DFT results

Compound; Symmetry; System; Functional; Remark; Result; measured
BaSrPb₂Sn₂; P2/m; -; r2SCAN+rVV10; -; volume per atom 35 A^3/atom; -
SrGePN₃; Cmc2₁; -; r2SCAN+rVV10; -; formation energy from the elements -0.8 eV per atom; -
Na₃Os₂Sb₅; P2₁/c; -; r2SCAN; -; total magnetic moment per atom 0.0 Bohr magnetons per atom; -
Hf₄Ta₃; P6/mmm; (101̄3) surface; r2SCAN; -; surface energy γ 2.0 J m⁻²; -
WRe; Fd-3m; (331) surface; r2SCAN; -; E_vac − E_F 4.6 eV; -
WMoO₅; P2₁/c; -; r2SCAN+rVV10; the magnetic order is undecided; "highest magnetic moment on any atom 0.15 μB; energy change from FM to the most stable non-FM ordering 0.0 meV per magnetic atom"; -
MnFeF₅; Immm; -; r2SCAN+U; -; volumetric mass density 3.58 g/cm3; -
Ba₂MoN₂; P6₃/m; -; r2SCAN+rVV10; -; volume per atom 23 A^3/atom; -
TcCCl₇; P1̄; -; r2SCAN+rVV10; -; "volumetric mass density 2.82 g/cm3; ΔE vs. competing phases 6 meV atom⁻¹; cohesive energy E_c 3.32 eV per atom"; -
KGa₂Te₆Cl₉; P1; -; r2SCAN+rVV10; -; "shear modulus of elasticity 3 GPa; Young's modulus of elasticity 8 GPa"; -
Ca₂C; P4₂/mnm; -; r2SCAN+rVV10; -; total magnetic moment per atom 0.0 Bohr magnetons per atom; -
NaFeGa4O8; Pm; -; r2SCAN+U; -; theoretical E_g^dir 2.58 eV; -
HfGeF8; Cmmm; -; r2SCAN+rVV10; -; "volumetric mass density 5.67 g/cm3; cohesive energy E_c 5.06 eV per atom"; -
Dy₂Mn₃Co₇; P3̄m1; double counting: fixed, kelvin: 600; r2SCAN+DMFT at 600 K with a fixed double counting, paramagnetic; "4f levels left out; 4f moments left out"; "paramagnetic DMFT band gap 0.0 eV; DMFT long-time local moment along one axis in the paramagnetic state, maximum over sites 3.71 μB; largest single-axis instantaneous local moment from dynamical mean-field theory 3.84 μB"; -
Y₃SnB; Pm3̄m; -; r2SCAN+rVV10; -; "shear modulus of elasticity 57 GPa; Young's modulus of elasticity 135 GPa"; -
MgMnSn; P4/nmm; -; r2SCAN; -; "highest magnetic moment on any atom 3.88 μB; μ_0M 0.00 T; magnitude of the spin polarization at the Fermi level 0.00 %; energy change from FM to the most stable non-FM ordering -34 meV per magnetic atom"; -
SrW₅Si₃; Pmma; -; r2SCAN; -; formation energy from the elements -0.2 eV per atom; -
Mg9Au10Sc9Si8S36; P1; no spin; r2SCAN+rVV10; -; volume per atom 20 A^3/atom; -
W₄Ge₃; C2/m; -; r2SCAN; -; formation energy from the elements 0.1 eV per atom; -
HfCr6Te; P4/mmm; -; r2SCAN+rVV10; -; volume per atom 15 A^3/atom; -
SnMoN₂; P3̄m1; -; r2SCAN+rVV10; -; "volumetric mass density 7.63 g/cm3; ΔE vs. competing phases 91 meV atom⁻¹; cohesive energy E_c 5.05 eV per atom; density of states at the Fermi level 0.11 per eV per atom"; -
Sr₄ZnO₅; P1̄; -; r2SCAN; -; formation energy from the elements -2.6 eV per atom; -
Fe₃TiO₆; P1; -; r2SCAN+U; -; formation energy from the elements -2.1 eV per atom; -
LiBaRuF₆; P2₁/c; -; r2SCAN; the magnetic order is undecided; "highest magnetic moment on any atom 0.63 μB; μ_0M 0.09 T; energy change from FM to the most stable non-FM ordering 0.0 meV per magnetic atom"; -
GaGeO₃; P3̄1m; -; G0W0 from r2SCAN, before the exciton; -; theoretical E_g (G0W0, no excitonic correction) 4.76 eV; -
ZnWN₂; P6₃/mmc; -; r2SCAN; -; volume per atom 10 A^3/atom; -
SrZnGa₂S₅; P1; -; r2SCAN; -; "volumetric mass density 3.58 g/cm3; ΔE vs. competing phases 66 meV atom⁻¹; cohesive energy E_c 3.86 eV per atom"; -
Li₂₂Cu₄O₁₃; C2/m; -; r2SCAN; -; theoretical band-gap energy 2.4 eV; -
beryllium aluminate; P3̄m1; -; r2SCAN; -; formation energy from the elements -3.2 eV per atom; BeAl2O4 (chrysoberyl, Pnma): formation enthalpy -2300.8 kJ/mol (298.15 K)
FeAlO₃; R3c; -; r2SCAN+U; -; formation energy from the elements -2.5 eV per atom; -
Rb₂Sn₂O₃; R3̄m; -; AFQMC on the volume (with the RPA's size correction and r2SCAN's curve); -; "AFQMC bulk modulus 30 GPa; V_0 (AFQMC) 22.60 A^3/atom"; volume 23.07 Å³/atom (diffraction)
Mn2Si3O8; P2221; -; r2SCAN; -; total magnetic moment per atom 0.0 Bohr magnetons per atom; -